CuAu-ordered Ga0.5Al0.5N was studied in PBEsol, where its V/N equals 11 Å^3/atom.

B1 carborundum was studied in rev-vdW-DF2, where its V/N equals 8 Å^3/atom. When SiC (24-layer polytype, R3m) is measured, the volume is 10.37 Å³/atom (diffraction).

Within WC, NbW2C3 (P3m1, no. 156) (ordered P3m1 structure with 17% unlike-atom pairs) is found to have a computed bandgap energy of 0.0 eV.

Within WC, Fe2PtPd (P4/mmm) (remark: doubtful: it includes the strain energy of another functional's geometry) is found to have a total energy with respect to the Pmmm-ordered phase of -1.874 meV/atom.

Within PBE, Sr2SbNbO6 (P4/mmm) is found to have a lowest zone-center optical phonon frequency (negative if imaginary) of -169.5 cm⁻¹.

In (R-3m) was studied in PBEsol, where its density equals 7.430 g/cm3, its mean nearest-neighbor separation equals 3.142 angstrom, its length of lattice vector a equals 3.515 angstrom, its lattice constant c equals 7.196 angstrom and its average of the 3 shortest interatomic distances from the In site equals 3.142 angstrom. Experiment gives In (face-centred tetragonal, I4/mmm) a density of 7.31 g/cm³ (293 K).

hexagonal tungstic oxide (P6/mmm, no. 191) (uniaxially strained by +1% along [11-20]) was studied in PBE, where its V/N equals 16 Å^3/atom. When unstrained WO3 (P6/mmm) is measured, the volume is 14.99 Å³/atom (diffraction).

CuAgAl2Se4 (I-4) (+2% biaxial strain in the (001) plane, other dimensions held) was studied in r2SCAN, where its computed bandgap energy equals 1.3 eV.